Simulation summary

We ran r2SCAN on PbSi4C5 [Imm2] and found that its E_form is 0.08 eV atom⁻¹.
When trigonal Li2GeF6 [P-31m, #162] is calculated with SCAN, the E_form is -2.96 eV atom⁻¹.
We ran r²SCAN+rVV10+SOC on rhombohedral GaScSeTe2 [R-3m, #166] (remark: doubtful: it includes the strain energy of another functional's geometry) and found that its E_form is -0.89 eV atom⁻¹.
When Al2SiO5 [Pnnm] is calculated with r2SCAN, the E_form is -3.21 eV atom⁻¹. Measurements on it find a formation enthalpy of -2592 kJ/mol (298 K, NIST-JANAF thermochemical tables).
When trigonal CdHgBe4S6 [P3m1, #156] is calculated with HSE06, the E_form is -0.82 eV atom⁻¹.
When hexagonal Cd2HgS3 [P63mc, #186] is calculated with WC (remark: doubtful: it includes the strain energy of another functional's geometry), the E_form is -0.49 eV atom⁻¹.
When monoclinic SrCaTi2SnO8 [Cm, #8] is calculated with PBEsol, the E_form is -2.85 eV atom⁻¹.
We ran TM on tetragonal HfTi2Zn [P4/mmm, #123] and found that its E_form is -0.08 eV atom⁻¹.
We ran r2SCAN on orthorhombic SrPb2F6 [Immm, #71] and found that its E_form is -3.12 eV atom⁻¹.
When SrLaCuGa [F-43m] is calculated with MS-B86bl, the E_form is -0.21 eV atom⁻¹.
We ran MS2 on tetragonal Sr2PtSe [P4/mmm, #123] (remark: doubtful: it includes the strain energy of another functional's geometry) and found that its E_form is -1.24 eV atom⁻¹.
We ran SCAN+rVV10 on rhombohedral SnGeSSe [R3m, #160] and found that its E_form is -0.31 eV atom⁻¹.
We ran PBEsol on tetragonal Au4Al [I4/m, #87] and found that its E_form is -0.22 eV atom⁻¹.
We ran PET-OMat-S (machine-learned potential) on tetragonal MoNiCu2 [P4mm, #99] and found that its E_form is 0.06 eV atom⁻¹.
When tetragonal TiNbGa2As2 [P4mm, #99] is calculated with PBEsol, the E_form is -0.52 eV atom⁻¹.
We ran RPA@r²SCAN on MgC2 [P42/mnm] and found that its E_form is 0.20 eV atom⁻¹. As measured, it has a formation enthalpy of 21 kcal/mol (298 K).